First-principles data

Calculations on Sn3Si3N8 (C2) with PET-OMat-S+D3(BJ) (machine-learned potential) yield a bulk modulus of 174 GPa.
Calculations on CsKInBi (R3m, #160) (at p = 1.5 GPa) with HSE12s yield a calculated smallest direct gap of 1.016 eV.
With PET-OMat-S (machine-learned potential), we obtain for AuBe5-type UNi₅ (+1.5% biaxial strain parallel to (111)) (remark: without LO-TO splitting) a top optical phonon of 384 cm⁻¹.
With TASK, we obtain for TaMoRh2 (P4/mmm) a density of states within about 0.4 eV of the Fermi level of 0.649 states/eV per atom.
In the lab, AgGaO2 (Pna21) shows a volume of 13.59 Å³/atom (293 K, diffraction). Calculations on delafossite silver gallium oxide (R-3m, #166) with HSE06 hybrid DFT yield a volume of 12.1 Å³ per atom.
With GAM, we obtain for MoCo₃Si₄ (R3, #146) (remark: doubtful: it includes the strain energy of another functional's geometry) an energy of formation of -0.80 eV per atom.
With SevenNet-l3i5 (machine-learned potential), we obtain for Nb₅Ir₇ (Pmm2, #25) (at p = 8 GPa) a volume of 15.5 Å³ per atom.
Calculations on Pd₆Ag₂B (Fm-3m, #225) with DFT (PBEsol) yield a volume of 14.3 Å³ per atom.